## KAgC$_{2}$ (P4/mmm)
HSE06 results
V/N: 24.8 A^3/atom

## Ba$_{2}$N$_{2}$H (C2/c), -2% biaxial strain in the (001) plane
PBEsol results
V/N: 19.3 A^3/atom

## niggliite (PtSn)
MS-B86bl results
V/N: 20.1 A^3/atom
measured: volume = 19.78 Å³/atom (diffraction)

## ScZn$_{2}$SbO$_{6}$ (R3), +1.2% uniaxial strain along [0001]
MACE-MPA-0 (machine-learned potential) results
V/N: 11.6 A^3/atom

## YHfN$_{2}$ (R-3m)
r2SCAN+D3(BJ)-ATM results
V/N: 12.8 A^3/atom

## MgCd$_{2}$Se$_{3}$ (Cmc2$_{1}$)
r²SCAN results
V/N: 28.0 A^3/atom

## ordered In$_{0.8}$Al$_{0.2}$N (I-4m2)
vdW-DF2 results
V/N: 15.7 A^3/atom

## TiGe2O6 (P-31m)
r2SCAN+D3(BJ) results
V/N: 9.5 A^3/atom

## InGa2AlSb4 (I-4)
r²SCAN results
V/N: 30.5 A^3/atom

## BaSrGa$_{2}$Al$_{2}$ (P4mm)
HSE06 results
V/N: 26.7 A^3/atom

## LiPd$_{2}$Cu$_{9}$ (P-3m1)
OFR2 results
V/N: 12.0 A^3/atom

## TiPdP (P-62m)
r²SCAN results
V/N: 14.4 A^3/atom

## Cd3SSeTe (Imm2)
PET-OMat-S (machine-learned potential) results
V/N: 30.6 A^3/atom

## Cs$_{2}$SeI$_{4}$ (I4/mmm), -3% biaxial strain in the (001) plane
PBEsol results
V/N: 47.6 A^3/atom

## CaZn$_{3}$SeTe$_{3}$ (R3m)
SevenNet-l3i5 (machine-learned potential) results
V/N: 31.1 A^3/atom

## AuAg$_{2}$Sn$_{2}$Sb (R-3m)
r²SCAN results
V/N: 23.8 A^3/atom

## Sr$_{2}$ZnNi$_{3}$Si$_{4}$N$_{2}$ (C222)
HSE06 results
V/N: 15.0 A^3/atom

## ordered Ge$_{0.25}$Si$_{0.75}$ (P-3m1)
GFN1-xTB (tight binding) results
V/N: 22.6 A^3/atom

## MgCd$_{2}$InPd$_{6}$Si$_{2}$ (R3m)
PET-OMat-S (machine-learned potential) results
V/N: 16.8 A^3/atom

## BaSrSe2O6 (R-3)
LDA results
V/N: 16.7 A^3/atom

## Mg$_{2}$Hf$_{3}$GeO$_{10}$ (Cm)
MACE-MPA-0 (machine-learned potential) results
V/N: 13.0 A^3/atom

## wurtzite GaN (P6$_{3}$mc), +2.4% uniaxial strain along [11-20]
GFN1-xTB (tight binding) results
V/N: 13.1 A^3/atom
measured: unstrained GaN (P63mc): volume = 11.52 Å³/atom (diffraction)

## HfMoGe (Pnma)
r²SCAN results
V/N: 17.1 A^3/atom

## MnSiO3 (R-3)
HSE06 results
V/N: 9.5 A^3/atom
measured: MnSiO3 (P-1): volume = 11.50 Å³/atom (diffraction)

## Cs2Li2Cd2Te3Se (C2)
r²SCAN results
V/N: 33.1 A^3/atom

## Sc$_{2}$Ni$_{2}$Si (Immm), -2.25% biaxial strain in the (001) plane
MS1 results
V/N: 15.0 A^3/atom

## rhombohedral Sb$_{2}$Te$_{3}$ (R-3m), +1.6% uniaxial strain along [1-100]
r2SCAN+rVV10 results
V/N: 33.1 A^3/atom
measured: unstrained Sb2Te3 (R-3m): volume = 31.97 Å³/atom (302 K, diffraction)

## Ba$_{2}$FeGa (R3m)
r²SCAN results
V/N: 38.9 A^3/atom

## Y2O2Te (I4/mmm), at 10 GPa
PET-MAD-S 1.6 (machine-learned potential) results
V/N: 17.3 A^3/atom

## YSc$_{2}$In$_{3}$Te$_{6}$ (C2/m)
MACE-MPA-0 (machine-learned potential) results
V/N: 32.3 A^3/atom

## W$_{2}$TaNbC$_{4}$ (Pmmm)
PBEsol results
V/N: 10.6 A^3/atom

## YZnPO (R-3m)
MACE-MPA-0 (machine-learned potential) results
V/N: 16.9 A^3/atom